First-principles data

| compound | symmetry | method | result | experiment |
|---|---|---|---|---|
| Rb2BiNpTe4 | P2/m | HSE06 | calculated smallest direct gap 1.83 eV | - |
| Ba6BiAs2P | P21/c | HSE06 | calculated smallest direct gap 1.21 eV; calculated energy gap including spin-orbit interaction 0.97 eV; calculated smallest direct gap including spin–orbit coupling (SOC) 1.00 eV | - |
| Tl3Al2P3O12 | Pnma | HSE06 | calculated smallest direct gap 4.67 eV; calculated energy gap including spin-orbit interaction 4.47 eV; calculated smallest direct gap including spin–orbit coupling (SOC) 4.47 eV | - |
| hafnium pyroarsenate | C2/c | r2SCAN | calculated smallest direct gap 4.74 eV; calculated energy gap including spin-orbit interaction 4.74 eV | - |
| C15H15F3O | P21 | HSE06 | calculated smallest direct gap 4.64 eV; calculated energy gap including spin-orbit interaction 4.64 eV | - |
| Na3Cr(BO3)(PO4) | P21/m | HSE06 | calculated smallest direct gap 5.17 eV | - |
| CrFe4LiO8 | C2/m | r2SCAN+U | calculated smallest direct gap 2.29 eV | - |
| alpha-cadmium sulphate | - | HSE06 | calculated smallest direct gap 5.57 eV; calculated energy gap including spin-orbit interaction 5.26 eV | - |
| CBTS | P3121 | HSE06 | calculated smallest direct gap 1.62 eV; calculated energy gap including spin-orbit interaction 1.60 eV; calculated smallest direct gap including spin–orbit coupling (SOC) 1.61 eV | band gap 1.96 eV (powder, 295 K, diffuse reflectance), band gap 1.88 eV (UV-vis diffuse reflectance) |
| N2H8NbCl6 | Fm-3m | r2SCAN+rVV10 | calculated smallest direct gap 0.47 eV | - |
| KSb2O4H2Te2 | R-3 | HSE06 | calculated smallest direct gap 0.98 eV; calculated energy gap including spin-orbit interaction 0.81 eV; calculated smallest direct gap including spin–orbit coupling (SOC) 0.81 eV | - |
| C20H18Cr | P21/c | HSE06 | calculated smallest direct gap 2.28 eV | - |
| V2Ba2TeO10 | Pbca | HSE06 | calculated smallest direct gap 4.32 eV; calculated energy gap including spin-orbit interaction 4.27 eV; calculated smallest direct gap including spin–orbit coupling (SOC) 4.31 eV | - |
| nickel tetrachloroaluminate | C2/c | HSE06 | calculated smallest direct gap 4.38 eV | - |
| C6H38B2MgN18 | R-3 | r2SCAN+rVV10 | calculated smallest direct gap 5.34 eV | - |
| IrFrCl6 | R-3m | HSE06 | calculated smallest direct gap 0.94 eV | - |
| magnesium boron nitride | P63/mmc | HSE06 | calculated smallest direct gap 2.53 eV; calculated energy gap including spin-orbit interaction 2.52 eV | - |
| InPO4·H2O | P-1 | HSE06 | calculated smallest direct gap 5.68 eV; calculated energy gap including spin-orbit interaction 5.53 eV | - |
| SrCdOS | P63mc | r2SCAN | calculated smallest direct gap 2.40 eV | - |
| calcium hafnate | Cmcm | r2SCAN | calculated smallest direct gap 4.57 eV; calculated energy gap including spin-orbit interaction 4.52 eV | - |
| RuHfInO6 | P42nm | HSE06 | calculated smallest direct gap 2.19 eV | - |
| aluminum telluride | Cc | HSE06 | calculated smallest direct gap 2.25 eV; calculated energy gap including spin-orbit interaction 1.99 eV; calculated smallest direct gap including spin–orbit coupling (SOC) 2.22 eV | Al2Te3 (phase not stated): band gap 2.5 eV; Al2Te3 (wurtzite, P63mc): optical gap 2.2 eV (300 K) |
| Cd2Na14O9 | P-3 | HSE06 | calculated smallest direct gap 2.89 eV; calculated energy gap including spin-orbit interaction 2.89 eV | - |
| InZn3AgS5 | P1 | HSE06 | calculated smallest direct gap 2.41 eV; calculated energy gap including spin-orbit interaction 2.41 eV | - |